| Formula | Symmetry | System | lab value | Method | Calculated minimum direct energy gap [eV] |
|---|---|---|---|---|---|
| antifluorite Li2Se | Fm-3m | at 1.5 GPa | - | PBE+D3 | 3.713 |
| antifluorite Na2Se | No. 225 | at 3 GPa | - | HSE06@PBE | 3.276 |
| 1T-SnS2 | - | at 1 GPa | SnS2 (P-3m1) at ambient pressure: smallest direct gap 2.88 eV (optical measurement) | PBE+D3 | 1.186 |
| hexagonal LiO | P63/mmc | at 4.5 GPa | LiO (P63/mmc) at ambient pressure: optical gap 3.0 eV (powder, 295 K, UV/Vis diffuse reflectance) | DFT (PBEsol) | 2.214 |
| rock-salt SrO | Fm-3m | at 6 GPa | SrO (NaCl type, Fm-3m) at ambient pressure: smallest direct gap 5.79 eV (single crystal, 2 K, direct gap at X point) | GW (G0W0@PBE) | 4.929 |
| AlBP2 | No. 160 | uniaxial strain ε = +1% along [11-20] | - | DFT (PBEsol) | 1.350 |
| cubic SrF2 | Fm-3m | - | - | r2SCAN0 | 10.31 |
| perovskite TaKO3 | - | at 5 GPa | TaKO3 (Pm-3m) at ambient pressure: smallest direct gap 4.15 eV (295 K, spectroscopic ellipsometry) | DFT (PBE) | 2.978 |